Within BEEF-vdW, Au₂BaO₄ (space group I4₁/a) is found to have an atomic volume of 16 Å^3/atom. When Au2BaO4 (I41/a) is measured, the volume is 15.14 Å³/atom (diffraction). trilithium nitride (space group Pm-3m) (uniaxial strain ε = +3% along [001]) was studied in PBEsol, where its atomic volume equals 15 Å^3/atom. When unstrained Li3N (P6/mmm) is measured, the volume is 11.36 Å³/atom (diffraction). Within HSE06, C₃Ge₂Mo (space group P3m1) is found to have an atomic volume of 12 Å^3/atom. Within r²SCAN, In2NP (space group P3m1) is found to have an atomic volume of 20 Å^3/atom. Within PET-OMat-S+D3(BJ) (machine-learned potential), arsenic mononitride (space group C2/m) is found to have an atomic volume of 24 Å^3/atom. ZnCd4S2Te3 (space group R3m) was studied in r²SCAN, where its atomic volume equals 30 Å^3/atom. GeNiPd (space group P4/nmm) (uniaxial strain ε = -1% along [001]) was studied in SevenNet-l3i5 (machine-learned potential), where its atomic volume equals 14 Å^3/atom. Within r²SCAN, NPS (space group P3₂) is found to have an atomic volume of 16 Å^3/atom. Within r²SCAN, IrPd₃ (space group Pm-3m) is found to have an atomic volume of 15 Å^3/atom. Within r2SCAN+rVV10, ordered WSe₁.₅Te₀.₅ (space group P3m1) (-1.5% (0001) biaxial strain) is found to have an atomic volume of 21 Å^3/atom. Within r²SCAN, ordered Rb₂S₀.₅Se₀.₅ (space group P4/mmm) is found to have an atomic volume of 41 Å^3/atom. Within r2SCAN+rVV10, NiTa (space group P4/mmm) is found to have an atomic volume of 14 Å^3/atom. Within r2SCAN+rVV10, LiPbIrH6 (space group F-43m) is found to have an atomic volume of 11 Å^3/atom. Within vdW-DF, ScIn4N5 (space group I-4m2) is found to have an atomic volume of 17 Å^3/atom. Within LDA, MgCd2SeTe2 (space group P3m1) is found to have an atomic volume of 31 Å^3/atom. Fe2InGe (space group Fm-3m) was studied in PBEsol (remark: not the ground state), where its atomic volume equals 14 Å^3/atom. FeAgO4 (space group I-4) was studied in MACE-MPA-0 (machine-learned potential), where its atomic volume equals 16 Å^3/atom. Within PET-OMAD-S (machine-learned potential), Al₃CuSb₂Te₂ (space group P-4m2) is found to have an atomic volume of 28 Å^3/atom. Within PBEsol, SnTiZn₂ (space group P4/mmm) is found to have an atomic volume of 16 Å^3/atom. PPdRu (space group P4/nmm) was studied in r2SCAN+rVV10, where its atomic volume equals 15 Å^3/atom. Within PBEsol, AgH₃K (space group I4/mmm) is found to have an atomic volume of 13 Å^3/atom. Al₄Bi₃Ga₂P₃ (space group P-4m2) was studied in PBEsol, where its atomic volume equals 25 Å^3/atom. Within LDA, At₂Cs₂KNaO (space group Immm) is found to have an atomic volume of 36 Å^3/atom. Within PET-OMat-S (machine-learned potential), MoZn₇ (space group Fm-3m) is found to have an atomic volume of 15 Å^3/atom. InMg₂Rh₃ (space group Cmmm) (uniaxial strain ε = -0.75% along [100]) was studied in PBEsol, where its atomic volume equals 15 Å^3/atom. Al₃GaN₂P₂ (space group P3m1) (+1.5% (0001) biaxial strain) was studied in HSE06, where its atomic volume equals 16 Å^3/atom. Heusler TiCo2Al (space group Fm-3m) was studied in PET-OMat-S (machine-learned potential), where its atomic volume equals 12 Å^3/atom. Within HSE12s, IrMoO₆Ru (space group P3m1) (+0.5% (0001) biaxial strain) is found to have an atomic volume of 9 Å^3/atom. CuSbSe (space group Pmn2₁) was studied in PBEsol, where its atomic volume equals 21 Å^3/atom. Within MACE-MPA-0 (machine-learned potential), IrPt2Al2 (space group C2/m) is found to have an atomic volume of 16 Å^3/atom. Al₂Ru (space group Fddd) was studied in LDA, where its atomic volume equals 13 Å^3/atom. CSi₅ (space group P3m1) (-0.8% (0001) biaxial strain) was studied in PBEsol, where its atomic volume equals 16 Å^3/atom.